Simulation summary

When BaAg2Zn2 (Fmmm, No. 69) is calculated with MS1, the calculated bandgap energy is 0.00 eV.
When Cr5Fe3(010) surface (Cmmm, No. 65) (t_film = 9.9 Å) is calculated with DFT (PBEsol) (remark: doubtful), the calculated bandgap energy is 0.00 eV.
When neptunium dioxide(110) surface (Fm-3m, No. 225) (t_film = 3.8 Å) is calculated with HSE06 hybrid DFT, the calculated bandgap energy is 2.26 eV. Experimentally, NpO2 (Fm-3m) has an optical gap of 2.85 eV (give or take 0.1, at room temperature, by optical absorption, on an epitaxial film).
When a thin film exposing the (100) face of LaPdSb2 (slab thickness of about 9 Å) is calculated with rev-vdW-DF2, the calculated bandgap energy is 0.00 eV.
We ran HSE06 hybrid DFT on Rh5Cu(010) surface (C2/m, No. 12) (t_film = 7.5 Å) and found that its calculated bandgap energy is 0.00 eV.
We ran HSE06 hybrid DFT on Ge3SSeTe(010) surface (Cm, No. 8) (t_film = 7.9 Å) and found that its calculated bandgap energy is 1.18 eV.
When Ca2CdSb2(100) surface (Cmc21, No. 36) (t_film = 9.2 Å) is calculated with HSE06 hybrid DFT, the calculated bandgap energy is 1.11 eV.
We ran HSE06 hybrid DFT on NaSnF2Br(010) surface (P21/m, No. 11) (t_film = 8.1 Å) and found that its calculated bandgap energy is 4.26 eV.
We ran HSE12s on In5SbTe9 (P31m) and found that its calculated bandgap energy is 0.00 eV.
We ran rVV10 on SrCaAuAg(110) surface (F-43m, No. 216) (t_film = 10.5 Å) and found that its calculated bandgap energy is 0.00 eV.
We ran DFT (PBEsol) on ordered Sn0.6Si0.3Ge0.1 (R3m, No. 160) and found that its calculated bandgap energy is 0.00 eV.
When Ir3PtGa4(110) surface (P4/mmm, No. 123) (t_film = 10.3 Å) is calculated with r2SCAN meta-GGA, the calculated bandgap energy is 0.00 eV.
We ran r2SCAN meta-GGA on Hf2InN(11-20) surface (R3m, No. 160) (t_film = 4.8 Å) and found that its calculated bandgap energy is 0.00 eV.
When the (110) surface of Mg2CdN2 (I4/mmm) (8.8 Å film) is calculated with DFT-LDA, the calculated bandgap energy is 0.45 eV.
We ran HSE06 hybrid DFT on the (110) surface of Mg3HfAu4 (P4/mmm) (9.1 Å film) and found that its calculated bandgap energy is 0.00 eV.
When a thin film exposing the (110) face of cerium dicarbide (around 10 angstroms thick, outermost cerium swapped out for calcium) is calculated with vdW-DF2, the calculated bandgap energy is 0.00 eV.
We ran DFT (PBEsol) on Sr2Ca2Bi2S(100) surface (I4/mmm, No. 139) (t_film = 10.3 Å) and found that its calculated bandgap energy is 0.63 eV.
When the (001) surface of PtAg8 (I4/mmm) (6.0 Å film) is calculated with r²SCAN+SOC, the calculated bandgap energy is 0.00 eV.
We ran HSE12s on Ti2V3W (R-3m, No. 166) (remark: doubtful: it relaxed to a cell whose proportions differ from the given one's by over 8%) and found that its calculated bandgap energy is 0.00 eV.
We ran PBEsol+DMFT on Fe2NiAs (I4/mmm) and found that its calculated bandgap energy is 0.00 eV.
We ran HSE06 hybrid DFT on Na2TlNbO4(100) surface (I-42m, No. 121) (t_film = 11.8 Å) and found that its calculated bandgap energy is 3.84 eV.
We ran DFT (PBEsol) on lanthanum fluoride selenide(11-20) surface (P63/mmc, No. 194) (t_film = 8.4 Å) and found that its calculated bandgap energy is 1.98 eV. Experimentally, bulk LaSeF (P63/mmc) has a band gap of 2.81 eV (powder, diffuse reflectance).
When Y2ScCu3 (P4/mmm, No. 123) is calculated with HISS, the calculated bandgap energy is 0.00 eV.
We ran mBEEF on ordered Cs0.2Rb0.8Br(110) surface (I4/mmm, No. 139) (t_film = 10.4 Å) and found that its calculated bandgap energy is 4.95 eV.
When Y2BiSbO8(010) surface (Cmmm, No. 65) (t_film = 3.6 Å) is calculated with DFT (PBEsol), the calculated bandgap energy is 0.74 eV.
When Nb3AsP2(100) surface (Fdd2, No. 43) (t_film = 7.1 Å) is calculated with HSE06 hybrid DFT (remark: doubtful), the calculated bandgap energy is 0.41 eV.
When IrNiGe2 (Pmc21) is calculated with HSE06 hybrid DFT, the calculated bandgap energy is 0.00 eV.
When ordered Si0.5Ge0.5(100) surface (Fmmm, No. 69) (slab thickness 13.7 Å, H-passivated) is calculated with r2SCAN meta-GGA, the calculated bandgap energy is 0.79 eV. Measurements on Si0.5Ge0.5 (alloy, amorphous) find an optical gap of 1.45 eV (film, hydrogenated a-Si,Ge:H, about 50 at.% Ge, glow discharge, Tauc plot).
When HfZr2TiS8 (Pm, No. 6) is calculated with HISS, the calculated bandgap energy is 1.85 eV.
We ran HSE06 hybrid DFT on the (10-11) surface of Au3Ag2In3 (P63/mcm) (11.0 Å film) and found that its calculated bandgap energy is 0.00 eV.
When Co7Ge3 (C2/m, No. 12) is calculated with HSE06 hybrid DFT, the calculated bandgap energy is 0.00 eV.
When MgZrAg(100) surface (P4/nmm, No. 129) (t_film = 11.5 Å) is calculated with HSE12, the calculated bandgap energy is 0.00 eV.